{"formula": "TiRuTeO7", "sg": "No. 2", "xc": "r2SCAN+rVV10", "formation energy [eV per atom]": -1.78}
{"formula": "ScWGe2", "sg": "No. 55", "xc": "r2SCAN", "formation energy [eV per atom]": -0.41}
{"formula": "NiSi2Sb", "sg": "No. 11", "xc": "r2SCAN+rVV10", "formation energy [eV per atom]": -0.23}
{"formula": "andalusite (Al2SiO5)", "xc": "HSE06", "formation energy [eV per atom]": -3.07, "experiment": "formation enthalpy = -2592 kJ/mol, or -3.358 eV/atom (298 K, NIST-JANAF thermochemical tables)"}
{"formula": "Ba5Zr2P3", "sg": "No. 187", "xc": "r2SCAN", "formation energy [eV per atom]": -0.72}
{"formula": "La5Al12", "sg": "Pmmm", "xc": "r2SCAN", "formation energy [eV per atom]": -0.50}
{"formula": "VCrAl", "sg": "No. 156", "xc": "r2SCAN", "formation energy [eV per atom]": -0.17}
{"formula": "BiGa2O5", "sg": "No. 2", "xc": "r2SCAN+rVV10", "formation energy [eV per atom]": -1.66}
{"formula": "Mg2VSe4F", "sg": "No. 4", "xc": "r2SCAN+rVV10", "formation energy [eV per atom]": -1.52}
{"formula": "Fe3Pt4Cu", "sg": "P4/mmm", "xc": "r2SCAN", "formation energy [eV per atom]": -0.32}
{"formula": "Ba6CeO8", "sg": "No. 225", "xc": "HSE06", "formation energy [eV per atom]": -2.77}
{"formula": "Cs3FeI5", "sg": "No. 28", "xc": "r2SCAN+U+rVV10", "formation energy [eV per atom]": -1.30}
{"formula": "Al6Ge", "sg": "No. 38", "xc": "r2SCAN", "formation energy [eV per atom]": 0.01}
{"formula": "SrCa2BiN3", "sg": "No. 65", "xc": "r2SCAN", "formation energy [eV per atom]": -0.74}
{"formula": "Hf3PtC2", "sg": "No. 11", "xc": "r2SCAN", "formation energy [eV per atom]": -1.04}
{"formula": "Ga3Bi5", "sg": "P-3m1", "xc": "r2SCAN+rVV10", "formation energy [eV per atom]": 0.01}
{"formula": "LaW2N3", "sg": "No. 139", "xc": "r2SCAN", "formation energy [eV per atom]": -0.81}
{"formula": "RuNb2O6", "sg": "Pbcn", "xc": "r2SCAN", "formation energy [eV per atom]": -2.36}
{"formula": "LiTmO2", "sg": "No. 141", "xc": "r2SCAN", "formation energy [eV per atom]": -3.26}
{"formula": "Mn2CrSbS6", "sg": "C2/m", "xc": "r2SCAN+U+rVV10", "formation energy [eV per atom]": -0.67}
{"formula": "YCuO3", "sg": "No. 62", "xc": "r2SCAN+U", "formation energy [eV per atom]": -2.29}
{"formula": "NiSe2", "sg": "No. 194", "xc": "r2SCAN+rVV10", "formation energy [eV per atom]": -0.29, "experiment": "NiSe2 (Pa-3): formation enthalpy = -115.5 kJ/mol (298.15 K, direct reaction calorimetry)"}
{"formula": "BiGaTiS5", "sg": "No. 99", "xc": "r2SCAN+rVV10", "formation energy [eV per atom]": -0.68}
{"formula": "Sc2S3", "sg": "P21/m", "xc": "r2SCAN+rVV10", "formation energy [eV per atom]": -2.18, "experiment": "Sc2S3 (Fddd): formation enthalpy = -1171.5 kJ/mol, or -2.4284 eV/atom (298 K)"}